orthorhombic FeGa6Ni [Pmn2_1, No. 31] / r²SCAN+rVV10 / volume: 15.4 Å^3/atom
monoclinic I2OTa [C2/m, No. 12] / rev-vdW-DF2 / volume: 27.0 Å^3/atom [lab value: volume = 26.61 Å³/atom (293 K, diffraction)]